Computed values

Compound, Symmetry, Method, Remark, Result, expt.
Ba16GdSc15O40, "Pm, No. 6", r²SCAN, the magnetic order is undecided, maximum local magnetic moment 6.83 Bohr magnetons; saturation magnetisation μ_0M_s 0.07 T; energy by which FM order is favored over the best competing order 0.0 meV per magnetic atom, -
Ba3C11O2, "C2/m, No. 12", r²SCAN, the magnetic order is undecided, maximum local magnetic moment 0.02 Bohr magnetons; saturation magnetisation μ_0M_s 0.02 T; unsigned degree of spin polarisation at EF 12 %, -
KFeO2, "P213, No. 198", PBEsol, -, maximum local magnetic moment 3.03 Bohr magnetons; saturation magnetisation μ_0M_s 0.00 T; energy by which FM order is favored over the best competing order -806 meV per magnetic atom, KFeO2 (Pbca): ordered moment 3.91 μB (for Fe)
Cs2AgCrTe4, "Fddd, No. 70", r2SCAN+rVV10, -, maximum local magnetic moment 2.58 Bohr magnetons; saturation magnetisation μ_0M_s 0.00 T; unsigned degree of spin polarisation at EF 0.00 %; energy by which FM order is favored over the best competing order -5 meV per magnetic atom, -
Fe7In(P2O7)4, "P1, No. 1", r2SCAN+U, -, maximum local magnetic moment 3.46 Bohr magnetons; saturation magnetisation μ_0M_s 0.00 T; energy by which FM order is favored over the best competing order -3 meV per magnetic atom, -
Heusler Co2MnSb, -, r²SCAN, -, maximum local magnetic moment 3.60 Bohr magnetons; saturation magnetisation μ_0M_s 1.31 T; unsigned degree of spin polarisation at EF 100 %; energy by which FM order is favored over the best competing order 210 meV per magnetic atom, -
BiRuO4, P21/c, r²SCAN, -, maximum local magnetic moment 1.26 Bohr magnetons; saturation magnetisation μ_0M_s 0.00 T; energy by which FM order is favored over the best competing order -162 meV per magnetic atom, -
Mn2WAl, "Fm-3m, No. 225", r²SCAN, -, maximum local magnetic moment 3.23 Bohr magnetons; saturation magnetisation μ_0M_s 1.05 T; unsigned degree of spin polarisation at EF 4 %; energy by which FM order is favored over the best competing order 117 meV per magnetic atom, -
Hg2Mn3O8, "C2/m, No. 12", r2SCAN+U, -, maximum local magnetic moment 2.68 Bohr magnetons; saturation magnetisation μ_0M_s 0.00 T; energy by which FM order is favored over the best competing order -1 meV per magnetic atom, -
EuIn14SiTe8Se16, "P1, No. 1", r2SCAN+rVV10, the magnetic order is undecided, maximum local magnetic moment 6.85 Bohr magnetons; saturation magnetisation μ_0M_s 0.06 T; energy by which FM order is favored over the best competing order 0.0 meV per magnetic atom, -
Cr3SnC6SbTe2, P3m1, r²SCAN, the magnetic order is undecided, maximum local magnetic moment 3.74 Bohr magnetons; saturation magnetisation μ_0M_s 0.11 T; unsigned degree of spin polarisation at EF 2 %; energy by which FM order is favored over the best competing order -110 meV per magnetic atom, -
CsKMnAs2O6, "P21, No. 4", r2SCAN+U, -, maximum local magnetic moment 4.08 Bohr magnetons; saturation magnetisation μ_0M_s 0.00 T; energy by which FM order is favored over the best competing order -2.9 meV per magnetic atom, -
NbFeAl, "Imma, No. 74", r²SCAN, -, maximum local magnetic moment 2.36 Bohr magnetons; saturation magnetisation μ_0M_s 0.00 T; unsigned degree of spin polarisation at EF 0.00 %; energy by which FM order is favored over the best competing order -8 meV per magnetic atom, -
Mg6MnO8, "Cmcm, No. 63", HSE06, -, maximum local magnetic moment 2.64 Bohr magnetons; saturation magnetisation μ_0M_s 0.00 T; energy by which FM order is favored over the best competing order -1 meV per magnetic atom, -
Cr4ZrN5, "I4/m, No. 87", PBEsol, -, maximum local magnetic moment 1.93 Bohr magnetons; saturation magnetisation μ_0M_s 0.00 T; unsigned degree of spin polarisation at EF 0.00 %; energy by which FM order is favored over the best competing order -141 meV per magnetic atom, -
Bi2RuSbO6(SeO4)2, "P-31c, No. 163", r2SCAN+rVV10, -, maximum local magnetic moment 1.52 Bohr magnetons; saturation magnetisation μ_0M_s 0.00 T; energy by which FM order is favored over the best competing order -33 meV per magnetic atom, -